How well do first-principles methods describe K2Na2Sm4Ta2O13 (C2/c)?

### Volume
| source | value | notes |
|---|---|---|
| r2SCAN | 14.98 Å³/atom | calculated |
| experiment | 15.02 Å³/atom | 294 K, diffraction |